Within HSE06@PBE, the (101) surface plane of argutite (germanium dioxide) (thickness t = 12.1 Å) is found to have a valence band maximum below the vacuum level of 8.65 eV. Within PBE, the monoclinic Na2ZnGeO4 (010) surface in C2/m, No. 12 (thickness t = 4.5 Å) is found to have a valence band maximum below the vacuum level of 4.09 eV. A sheet of Pb3SnO4 in Pm (1 layer) was studied in r2SCAN (remark: doubtful), where its valence band maximum below the vacuum level equals 5.19 eV. A sheet of In2Al3GaSe4S2 was studied in PBE+D3(BJ) (remark: doubtful), where its valence band maximum below the vacuum level equals 5.82 eV. Experiment gives In2O3 (Ia-3) an ionisation energy of 8.15 eV. the corundum-type indium oxide (0001) surface in R-3c, No. 167 (thickness t = 9.7 Å) was studied in PBEsol+D3(BJ), where its valence band maximum below the vacuum level equals 6.59 eV. the trigonal InGa2As2Bi (11-20) surface in P3m1, No. 156 (thickness t = 8.6 Å) was studied in PBE+D3(BJ), where its valence band maximum below the vacuum level equals 4.52 eV. the perovskite magnesium metagermanate (001) surface in Pnma, No. 62 (thickness t = 7.4 Å) was studied in PBEsol, where its valence band maximum below the vacuum level equals 6.73 eV. The (11-20) surface of LiBiO3 in R-3c (8.2 Å film) was studied in PBE, where its valence band maximum below the vacuum level equals 7.20 eV. When SiO2 (amorphous) is measured, the ionisation energy is 9.4 eV. The (110) surface plane of tetragonal SiO2 (silica) in I-4, No. 82 (thickness t = 6.3 Å) was studied in r2SCAN, where its valence band maximum below the vacuum level equals 8.48 eV. the trigonal MgHgZnS3 (11-20) surface in P3m1, No. 156 (thickness t = 4.0 Å) was studied in revPBE, where its valence band maximum below the vacuum level equals 6.27 eV. In experiments on the (10-10) surface of ZnO (P63mc), the ionisation energy is 7.82 eV ((10-10) face). Within PBEsol, the (10-10) surface plane of ZnO (zinc oxide) (thickness t = 8.5 Å) is found to have a valence band maximum below the vacuum level of 5.97 eV. Within LDA, a 2D form of SnSiS2Se2 (remark: doubtful) is found to have a valence band maximum below the vacuum level of 6.12 eV. Within rVV10, a 2D form of rhombohedral ordered GaTe0.5Se0.5 in R3m, No. 160 (number of layers: 2) (remark: doubtful) is found to have a valence band maximum below the vacuum level of 4.95 eV. Within PBE, a 2D form of ordered Bi2S1.5Te1.5 is found to have a valence band maximum below the vacuum level of 5.77 eV. In experiments on MoO3 (Pnma), the ionisation energy is 9.5 eV. Within PBEsol, a 2D form of molybdenum trioxide-II (1 ML) is found to have a valence band maximum below the vacuum level of 8.45 eV. Experimentally, GeS0.5Se0.5 (alloy, Pnma) has an ionisation energy of 5.6 eV (XPS). A 2D form of orthorhombic ordered GeS0.5Se0.5 in Pmc2_1, No. 26 (1 ML) was studied in optB86b-vdW, where its valence band maximum below the vacuum level equals 4.91 eV. A 2D form of CdI2 (cadmium iodide) (+2.25% in-plane biaxial strain) was studied in PBE, where its valence band maximum below the vacuum level equals 6.42 eV. Experiment gives GeSe (orthorhombic layered, Pnma) an ionisation energy of 5.48 eV (XPS). A 2D form of alpha-germanium selenide (number of layers: 4) was studied in rSCAN, where its valence band maximum below the vacuum level equals 4.86 eV. A sheet of MoSeTe in P-3m1 (3 layers) was studied in rev-vdW-DF2 (remark: doubtful), where its valence band maximum below the vacuum level equals 4.38 eV. Within LDA, the trigonal MgCdZn2O4 (11-20) surface in P3m1, No. 156 (thickness t = 6.6 Å) is found to have a valence band maximum below the vacuum level of 5.81 eV. Within PBEsol, the rhombohedral MgInAlO4 (11-20) surface in R3m, No. 160 (thickness t = 4.9 Å) is found to have a valence band maximum below the vacuum level of 5.65 eV. Within LDA, a sheet of r-BN in R3m (1 layer) is found to have a valence band maximum below the vacuum level of 6.22 eV. A 2D form of rucklidgeite (PbBi2Te4) in R-3m, No. 166 (number of layers: 2) was studied in r²SCAN+rVV10, where its valence band maximum below the vacuum level equals 5.19 eV. Within PBE, the rhombohedral Li2Zn2PAs (11-20) surface in R3m, No. 160 (thickness t = 8.3 Å) is found to have a valence band maximum below the vacuum level of 4.07 eV.